Simulation summary

We ran PBE+D3 on TeSiO4 (Cmmm, No. 65) and found that its average electron effective mass is 0.98 m0.
When Si-III is calculated with SCC-DFTB (tight binding), the bulk modulus B_0 is 101 GPa. Experimentally, it has a bulk modulus of 117 GPa (Si-III (bc8), pressure derivative fixed at 5, compression).
We ran r2SCAN on VThB4 (Cmmm, No. 65) and found that its mean atomic volume is 11.0 A^3/atom.
We ran LDA on ordered InTe0.5S0.5 (Ama2, No. 40) (at 2 gigapascals) and found that its unit-cell parameter a is 6.637 angstrom, its unit-cell parameter b is 11.04 angstrom, its c-axis lattice parameter is 10.97 angstrom, its density is 6.435 g/cc, its average nearest-neighbor distance ⟨d_NN⟩ is 2.733 angstrom and its smallest first-neighbour distance of indium is 2.478 angstrom.
We ran LDA on NbReSe2Te2 (P3m1) and found that its magnetic moment per atom is 0.00 Bohr magnetons per atom.
When NbTiHfN3 (P-3m1, No. 164) ([0001] axis strained uniaxially by -3%) is calculated with r2SCAN, the mean lateral strain ε_lat is 1.004 %.
When CsKMnF4 (I4mm) (on the lattice of RbKMnF4) is calculated with r2SCAN, the maximum local spin moment is 4.605 Bohr magnetons.
When ordered W0.5Mo0.5Se0.25Te1.75 (Pm, No. 6) is calculated with LDA (remark: doubtful), the hole conductivity effective mass (directional harmonic mean) is 1.492 m0.
When B1 InN is calculated with LDA, the bulk modulus B_0 is 194 GPa. Experimentally, InN (Fm-3m) has a bulk modulus of 170 GPa (rocksalt).
We ran WC on Ru3Mn (P2/m, No. 10) (using the MnFe3 cell parameters) and found that its magnetic moment per atom is 0.43 Bohr magnetons per atom.
When AuI (P42/ncm, No. 138) is calculated with LDA (VWN), the average electron effective mass is 0.48 m0.
When Al3P2As (P3m1, No. 156) ([0001] axis strained uniaxially by +0.75%) is calculated with GFN1-xTB (tight binding), the mean atomic volume is 21.5 A^3/atom.
We ran HSE06 on InSc2N3 (Immm, No. 71) and found that its computed band-gap energy is 2.25 eV.
We ran SevenNet-0+D3(BJ) (machine-learned potential) on SrBaTi2O6 (Amm2) and found that its E_f is -3.25 eV per atom.
When YSc2InN4 (P2/m) (+0.5% uniaxial strain along [001]) is calculated with PBE, the longest In–neighbour distance in the first coordination sphere is 2.436 angstrom and the mean lateral strain ε_lat is -0.108 %.
We ran MACE-MPA-0+D3(BJ) (machine-learned potential) on P2TeO8 (Pnnm) (started as P21/c) and found that its structural energy difference relative to the Pnnm form is 0.00 meV per atom.
When cubic CsO4Cl is calculated with LDA, the mean atomic volume is 18.5 A^3/atom. In the lab, it shows a volume of 21.01 Å³/atom (diffraction).
When TaMo5N6 (C2/m) (-1.2% uniaxial strain along [010]) is calculated with PBE, the electronic density of states near the Fermi level (within about 0.4 eV) is 0.425 states/eV per atom.
We ran rev-vdW-DF2+U on SnAl2SrO6 (R32, No. 155) and found that its computed band-gap energy is 0.76 eV.
We ran PBE on AlB3N4 (R3m, No. 160) (at 3 gigapascals) (remark: without LO-TO splitting) and found that its highest-frequency Γ mode without LO–TO splitting is 1213 cm^-1.
When TiSe2 (Pca21, No. 29) (at 2 gigapascals) is calculated with PBE, the enthalpy difference with respect to the P42/nmc structure is -159.9 meV per atom.
When ordered Hf0.5Ti0.5O2 (P21/c, No. 14) ([100] axis strained uniaxially by +1%) is calculated with PBEsol, the longest O–neighbour distance in the first coordination sphere is 2.096 angstrom and the mean lateral strain ε_lat is -0.336 %.
When ordered Ga0.5Al0.5N (Cm, No. 8) (under uniaxial strain of +1% in the [010] direction, other dimensions fixed) is calculated with LDA, the average electron effective mass is 0.25 m0.
We ran HSE06@PBE on a two-dimensional crystal of BiCl3 and found that its computed band-gap energy is 4.33 eV.
We ran PBE on ordered Hf0.5Zr0.5O2 (P-4m2, No. 115) ([001] axis strained uniaxially by +1%) and found that its unit-cell parameter a is 3.602 angstrom, its c-axis lattice parameter is 5.307 angstrom, its density is 8.047 g/cc, its average nearest-neighbor distance ⟨d_NN⟩ is 2.068 angstrom, its smallest first-neighbour distance of hafnium is 2.062 angstrom and its longest Hf–neighbour distance in the first coordination sphere is 2.062 angstrom.
We ran LDA on ordered NiS0.5Se0.5 (P4mm, No. 99) and found that its electronic density of states near the Fermi level (within about 0.2 eV) is 1.137 states/eV per atom and its mean Fermi speed is 3.198 10⁵ m/s.
We ran PET-OMat-S (machine-learned potential) on SnW2NbSi5 (Cm, No. 8) and found that its E_f is -0.20 eV per atom.
We ran PBE on TaSi2C3 (Cm) and found that its electronic density of states near the Fermi level (within about 0.4 eV) is 0.267 states/eV per atom.
When PX-phase TiPbO3 ((110) in-plane biaxial strain of -2.25%) is calculated with PBE, the c-axis lattice parameter is 3.709 angstrom, the density is 6.756 g/cc, the average nearest-neighbor distance ⟨d_NN⟩ is 1.922 angstrom, the smallest first-neighbour distance of titanium is 1.771 angstrom, the longest Ti–neighbour distance in the first coordination sphere is 1.933 angstrom and the strain component in the direction normal to (110) is 1.997 %. In the lab, unstrained TiPbO3 (I4/m) shows a = 12.385, c = 3.82 Å (293 K, synchrotron powder diffraction). In the lab, unstrained TiPbO3 (P4mm) shows a density of 7.9 g/cm³ (single crystal).
We ran PBE on Ge3C (P63mc, No. 186) and found that its bulk modulus B_0 is 84 GPa.
We ran PBE on ordered In0.6Ga0.2Al0.2P (Cm, No. 8) and found that its average distance from the P site to its 4 nearest neighbors is 2.502 angstrom.
We ran PET-OMAD-S (machine-learned potential) on a two-dimensional crystal of GaSbSe3 (strained +3% along both in-plane axes) and found that its strain energy is 14.27 meV per atom and its mean normal membrane stress (tension positive) is 3.468 N/m.